DFT (LDA) run on cubic Zn3BeTe4 in P-43m, (111) in-plane biaxial strain of +1.5%, no out-of-plane cell relaxation finished: computed min. direct gap = 1.326 eV
DFT (r2SCAN) run on monoclinic SiO2 in Cc, (010) in-plane biaxial strain of +1.6%, no out-of-plane cell relaxation finished: computed min. direct gap = 6.263 eV; vs measured: unstrained SiO2 (P42/mnm): optical gap 8.75 eV (single crystal, 290 K, optical absorption threshold)
DD-r2SCANH run on zircon-type VLuO4 finished: computed min. direct gap = 5.429 eV; vs measured: band gap 3.79 eV (normal-incidence reflectance maximum)
mTASK run on cubic AlPdZrLi in F-43m finished: computed min. direct gap = 1.765 eV
hybrid DFT (HSE06) run on rhombohedral TiPbSc2O6 in R3, +1.2% (0001) biaxial strain finished: computed min. direct gap = 3.917 eV
CAM-B3LYP run on GaInO3 II, (11-20) in-plane biaxial strain of +1.6%, no out-of-plane cell relaxation finished: computed min. direct gap = 6.308 eV; vs measured: unstrained GaInO3 (β-Ga2O3 type, C2/m): band gap 3.3 eV (approximate)
hybrid DFT (HSE06) run on hexagonal VYN2 in P63/mmc, using the YNbN2 cell parameters finished: computed min. direct gap = 0.456 eV
r2SCAN+D3(BJ)-ATM run on trigonal Nb2LuK3O8 in P-3m1 finished: computed min. direct gap = 4.941 eV
vdW-DF3-opt2 run on trigonal SnPb5Te6 in P-3m1 finished: computed min. direct gap = 0.613 eV
hybrid DFT (HSE06) run on cubic NbAlMg2O6 in Fm-3m finished: computed min. direct gap = 3.157 eV
hybrid DFT (HSE06) run on hexagonal AgCsSe in P63/mmc finished: computed min. direct gap = 1.214 eV
HISS+SOC run on Cu2GaAlTe4 in I-42m finished: computed min. direct gap = 1.192 eV; vs measured: Cu2GaAlTe4 (alloy, I-42d): band gap 1.65 eV (film, optical absorption)
DFT-PBEsol run on rhombohedral Zn3Cd4S6Se in R3m, at a pressure of 2 GPa finished: computed min. direct gap = 0.726 eV
hybrid DFT (HSE06) run on hexagonal Sc2TeSeH2 in P-6m2 finished: computed min. direct gap = 1.365 eV
optB86b-vdW run on half-Heusler SnIrNb finished: computed min. direct gap = 1.064 eV
HISS run on CdCN2 in R-3m finished: computed min. direct gap = 4.336 eV
DFT (LDA) run on RbCdAs in P4/nmm, on the lattice of KCdAs finished: computed min. direct gap = 0.260 eV
HSE06+D3(BJ) run on trigonal PtSnS4 in P-3m1, at a pressure of 0.5 GPa finished: computed min. direct gap = 2.237 eV
hybrid DFT (HSE06) run on rhombohedral AcCsTeSe in R3m, -0.5% strain applied along the [11-20] axis finished: computed min. direct gap = 3.046 eV
r2SCANh run on orthorhombic Zn5HgSe6 in C222 finished: computed min. direct gap = 1.856 eV
DFT-PBEsol run on triclinic Cs2SeSO5 in P1 finished: computed min. direct gap = 3.663 eV
DFT (r2SCAN) run on rhombohedral SiH in R-3m finished: computed min. direct gap = 2.570 eV
DFT-PBEsol run on tetragonal ZrKCs2OH5 in I4mm, +1% [100] uniaxial strain, lateral dimensions fixed finished: computed min. direct gap = 2.231 eV
r2SCAN+SOC run on rhombohedral TaLaBa2O6 in R-3, -2.4% (10-10) biaxial strain finished: computed min. direct gap = 4.243 eV